First-principles data

Formula, Space group, Case, Method, Remark, Result, measured
NaBiS2, I4_1/amd, "(001) biaxial strain, ε = -1%", PBEsol, -, unit-cell parameter a 5.565 Å; c lattice constant 11.66 Å; volumetric mass density 5.444 g/cm³; average nearest-neighbor distance 2.785 Å; minimum distance from Bi to its nearest neighbors 2.785 Å; distance from bismuth to the furthest atom in its first coordination sphere 2.798 Å, -
Y2ScGaN4, P2/m, -, PBE, -, harmonic average of the effective mass of holes over crystal directions 0.349 m₀, -
MnPtNi6, Fm-3m, -, PBEsol, -, unit-cell parameter a 7.125 Å; volumetric mass density 11.06 g/cm³; average nearest-neighbor distance 2.519 Å; minimum distance from Ni to its nearest neighbors 2.519 Å; distance from nickel to the furthest atom in its first coordination sphere 2.519 Å, -
AuGaSSe, P-6m2, -, PBE+D3, doubtful: it includes the strain energy of another functional's geometry, formation energy per atom -0.1 eV atom⁻¹, -
W3MoS8, Pmm2, +0.8% biaxial strain in the (010) plane, PBE+D3(BJ), -, V/N 18 Å3/atom, -
Mg2Cd2SSeTe2, Pmm2, "(001) plane strained biaxially by +1%, remaining dimensions unchanged", PBEsol, -, computed minimum direct band gap 1.018 eV, -
ZrNb3Si4, Pm, at 2 GPa, LDA, -, average DOS within approximately ±0.2 eV of the Fermi level 0.507 states/eV per atom, -
VNb2TaSe8, Cmmm, -, PBE, -, net spin moment 0.1 μB per atom, -
Cs2HgBr4, P2_1, -, LDA, -, harmonic average of the effective mass of holes over crystal directions 0.684 m₀, -
cinnabar (HgS), -, "(10-10) biaxial strain, ε = -0.75%", PBEsol+D3(BJ), without LO-TO splitting, highest-frequency Γ mode without LO–TO splitting 312 cm-1, unstrained HgS (P3121): highest zone-centre phonon = 342 cm⁻¹ (Raman and infrared spectroscopy)
MgGeN2, P3m1, at 4 GPa, WC, -, V/N 12 Å3/atom, -
Ga6Al2NP7, Pm, -, GFN1-xTB (tight binding), -, ΘD (elastic) 399.9 K, -
Sc2YAlO6, R3, -, PBE, doubtful, conduction-band effective mass 2.95 m₀, -
L11 NiCu, R-3m, -, PET-OMat-S (machine-learned potential), -, V/N 11 Å3/atom, -
LiTaO3, C2/c, "(100) biaxial strain, ε = -2%", PBE, doubtful, conduction-band effective mass 2.27 m₀, -
MoCoSi, F-43m, -, PBE, -, formation energy per atom -0.2 eV atom⁻¹, -